Simulation summary

CrB-type ScSi, under 4 GPa by DFT-PBEsol => DOS within ~0.2 eV of EF 0.510 states/eV per atom, Fermi velocity averaged over the Fermi surface 4.356 10⁵ m/s
YSc2GaC [P4/mmm], on the lattice of YSc2AlC by r2SCAN-L => DOS within ~0.2 eV of EF 0.179 states/eV per atom
tetragonal NiAuSb4 [P4/mmm, #123] by DFT (r2SCAN) => DOS within ~0.2 eV of EF 0.399 states/eV per atom
CrRh5 [P4/mmm] by r2SCAN+rVV10 => DOS within ~0.2 eV of EF 1.085 states/eV per atom
rhombohedral BaMgAgGa [R3m, #160], ε = +3.6% along [0001], all other strain components zero by LAK => DOS within ~0.2 eV of EF 0.610 states/eV per atom, Fermi velocity averaged over the Fermi surface 3.905 10⁵ m/s
Pt2Al3 [P-3m1], +2% uniaxial strain along [11-20], other dimensions held by BLYP => DOS within ~0.2 eV of EF 0.179 states/eV per atom
orthorhombic Au6InSb [Pmm2, #25], ε = +3% along [100], all other strain components zero by DFT-PBEsol (remark: doubtful: the k-mesh, or the interpolation on it, may be too coarse) => DOS within ~0.2 eV of EF 0.309 states/eV per atom
cubic FeMn [Pm-3m, #221] by DFT-PBEsol => DOS within ~0.2 eV of EF 1.101 states/eV per atom, Fermi velocity averaged over the Fermi surface 3.218 10⁵ m/s, spin polarization near the Fermi level 48.52 %, largest local spin magnetic moment μ_spin 1.706 μB
monoclinic PtPdGeSi [Pm, #6] by DFT (r2SCAN) => DOS within ~0.2 eV of EF 0.246 states/eV per atom
tetragonal CaCoSn [P4/nmm, #129] by DFT-PBEsol => DOS within ~0.2 eV of EF 0.753 states/eV per atom, spin polarization near the Fermi level 18.30 %, largest local spin magnetic moment μ_spin 0.565 μB, magnetocrystalline anisotropy energy (positive for an easy axis) -0.020 meV atom⁻¹, K_MCA (> 0 for an easy axis) -0.149 MJ/m³, orbital magnetic moment μL of the most magnetic species 0.039 μB
orthorhombic TaCo3 [Pmmn, #59] by r2SCAN+rVV10 => DOS within ~0.2 eV of EF 0.722 states/eV per atom, spin polarization near the Fermi level -49.49 %, largest local spin magnetic moment μ_spin 1.476 μB
Mn3Pt2Fe3 [R-3m] by HISS (remark: not the ground state; doubtful: the run may have ended in a false, metastable or unconverged electronic or spin state) => DOS within ~0.2 eV of EF 0.204 states/eV per atom, spin polarization near the Fermi level 14.46 %, largest local spin magnetic moment μ_spin 4.034 μB
tetragonal Hf4Mn [I4/m, #87] by DFT (r2SCAN) => DOS within ~0.2 eV of EF 0.847 states/eV per atom
L12 LaSn3 [Pm-3m] by DFT (r2SCAN) (remark: doubtful) => DOS within ~0.2 eV of EF 0.560 states/eV per atom
trigonal Y2O [P-3m1, #164] by DFT (LDA) => DOS within ~0.2 eV of EF 1.089 states/eV per atom, Fermi velocity averaged over the Fermi surface 2.726 10⁵ m/s
Hf2GaN [P63/mmc] by DFT (r2SCAN) => DOS within ~0.2 eV of EF 0.279 states/eV per atom
hexagonal NbIr2 [P6/mmm, #191] by DFT-PBEsol => DOS within ~0.2 eV of EF 1.071 states/eV per atom, Fermi velocity averaged over the Fermi surface 4.822 10⁵ m/s, modulus of rigidity (Hill average) 85.84 GPa, Young's modulus E in the Hill approximation 235.4 GPa, elastic constant C11 481.6 GPa, elastic constant C12 352.3 GPa
GaBSb2 [R3m], on the lattice of InBSb2 by SCAN => DOS within ~0.2 eV of EF 0.099 states/eV per atom
IrCuAl2 [Cmme], -0.8% uniaxial strain along [010] by r2SCAN+D3(BJ) => DOS within ~0.2 eV of EF 0.076 states/eV per atom, E_strain 0.843 meV atom⁻¹, stress along the uniaxial loading direction (positive for tension) -2.612 GPa
cubic Laves phase NpIr2 by DFT (r2SCAN) => DOS within ~0.2 eV of EF 1.105 states/eV per atom, spin polarization near the Fermi level 45.64 %, largest local spin magnetic moment μ_spin 3.586 μB [experimental value: ordered moment 0.6 μB (polycrystal, for Np, 237Np Mössbauer hyperfine field)]
Zr5Ni4Al [P4/m], +1.6% uniaxial strain along [110], other dimensions held by DFT (LDA) => DOS within ~0.2 eV of EF 0.717 states/eV per atom
hexagonal TiMo2Ru3 [P-6m2, #187] by TASK => DOS within ~0.2 eV of EF 1.091 states/eV per atom
rhombohedral Au4B [R-3m, #166] by WC => DOS within ~0.2 eV of EF 0.342 states/eV per atom
tetragonal Y5CoPd4 [P4/mmm, #123], constrained to the Y5CoAg4 lattice by hybrid DFT (HSE06) => DOS within ~0.2 eV of EF 0.496 states/eV per atom, spin polarization near the Fermi level -0.16 %, largest local spin magnetic moment μ_spin 1.789 μB
rhombohedral MoCo3Si4 [R3, #146], (0001) biaxial strain, ε = -0.5% by DFT-PBEsol => DOS within ~0.2 eV of EF 0.743 states/eV per atom, E_strain 0.626 meV atom⁻¹, ⟨σ∥⟩ (tension positive) -1.683 GPa
hexagonal Ta6GaAl [P-6m2, #187] by v2-sregTM => DOS within ~0.2 eV of EF 1.345 states/eV per atom
Ta2Fe3Co [R-3m], spins parallel by DFT (LDA) => DOS within ~0.2 eV of EF 1.292 states/eV per atom, spin polarization near the Fermi level 18.08 %, largest local spin magnetic moment μ_spin 0.907 μB
tetragonal Co2MnAl4 [I4mm, #107] by DFT (r2SCAN) (remark: not the ground state; doubtful) => DOS within ~0.2 eV of EF 0.611 states/eV per atom, modulus of rigidity (Hill average) 76.60 GPa, Young's modulus E in the Hill approximation 196.3 GPa, Poisson's ratio νH in the Hill approximation 0.281, longitudinal sound velocity vl (polycrystalline) 6.904 km s⁻¹, speed of sound (shear waves, polycrystal) 3.808 km s⁻¹
tetragonal HgPt5Pd2 [I4/mmm, #139] by LDA+SOC => DOS within ~0.2 eV of EF 1.212 states/eV per atom
hexagonal Ti3Cu2In3 [P-62m, #189], (0001) biaxial strain, ε = +0.8% by hybrid DFT (HSE06) => DOS within ~0.2 eV of EF 0.383 states/eV per atom, spin polarization near the Fermi level -77.23 %, largest local spin magnetic moment μ_spin 0.301 μB
hexagonal LaGa2 [P6/mmm, #191], (11-20) biaxial strain, ε = -3.6% by DFT (r2SCAN) => DOS within ~0.2 eV of EF 0.462 states/eV per atom, Fermi velocity averaged over the Fermi surface 5.116 10⁵ m/s, E_strain 34.66 meV atom⁻¹, ⟨σ∥⟩ (tension positive) -6.732 GPa
tetragonal Ta5Cr4 [I4/mmm, #139], (110) biaxial strain, ε = -1% by r2SCAN-L => DOS within ~0.2 eV of EF 0.849 states/eV per atom